First-principles data

With PBEsol, we obtain for NbCoPb [F-43m] an electron effective mass of 1.33 m_e.
Calculations on rhombohedral Bi2Te3 [R-3m] with r2SCAN+D4 yield a volume of 35.3 Å³/atom. As measured, Bi2Te3 (R-3m) has a volume of 33.95 Å³/atom (diffraction).
With PBE, we obtain for substitutional N on the O site (next to 1 Al) in AlYO3 [P3m1] (8.33% N) a calculated widest gap near the Fermi level of 1.742 eV and a calculated gap between filled and empty levels of 0.000 eV.
With PBEsol, we obtain for substitutional C on the N site in WN (tungsten mononitride) [P63mc] (1 in 18) a substitution energy of 1.65 eV.
With PET-OMat-S (machine-learned potential), we obtain for GaAl3Sb3As [Amm2] a shear modulus (Hill average) of 29.62 GPa, a Young's modulus (Hill average) of 74.38 GPa, a highest zone-centre vibration of the computed cell of 334.5 cm⁻¹, an energy of mixing from GaAl3As4 and GaAl3Sb4 in the Amm2 structure of 31.90 meV/atom, a Poisson's ratio (Hill average) of 0.256 and a Vickers hardness (empirical estimate) of 4.472 GPa.
With PBEsol, we obtain for a neutral C monovacancy (next to 3 Nb and 3 Zr) in Zr3NbC4 [R-3m] (32-atom cell) a mean outward shift of the defect site's first shell of neighbours of 0.078 Å and a largest shift of a host atom of 0.103 Å.
Calculations on a 2D sheet of GeC (germanium carbide) [P63/mmc] (5 layers) with rev-vdW-DF2 yield a mean distance to the nearest neighbour of 1.866 Å, a height between the outermost atoms of 14.46 Å and a mean spacing of the layers of 3.609 Å.
With vdW-DF-C09, we obtain for Hf2ZrC2N [C2/m] (remark: doubtful: it includes the strain energy of another functional's geometry) an energy of mixing from Hf2ZrN3 and Hf2ZrC3 in the C2/m structure of -55.96 meV/atom.
With PBEsol, we obtain for ordered GeTe0.75S0.25 [R3m] a volume of 25.2 Å³/atom.
With TASK, we obtain for Ga substituting for Ge in ilmenite-type ZnGeO3 [R-3] (25% Ga) a net spin moment of the cell of 1 μB and a largest spin moment on one atom of 0.104 μB.
With HSE06@PBE, we obtain for a 2D sheet of ordered Hf0.5Zr0.5S1.5Se0.5 [Cm] (1 layer) an electron affinity of 4.78 eV.
With r2SCAN, we obtain for a (11-20)-oriented ordered Mg0.5Cd0.5S0.5Se0.5 surface [P3m1] (12.5 Å film) an ionization potential of 6.49 eV.
Calculations on substitutional B on the C site (site 4 of 7) in SnSi6C7 [R3m] (14.3% B) with PBE+D3(BJ) yield a calculated gap between filled and empty levels of 0.000 eV.
Calculations on the (001) surface of CrSi [P213] (11.4 Å film) with PBEsol (remark: doubtful) yield a work function of 4.45 eV. Experiment gives CrSi (P213) a work function of 3.47 eV (298 K).
With PBE, we obtain for the (11-20) surface of InGa2AlAs4 [R3m] (6.2 Å film) a surface energy of 0.57 J/m2.
With PBE, we obtain for ordered K0.5Na0.5Al0.5Ga0.5Te2 [I222] a calculated band gap of 0.85 eV.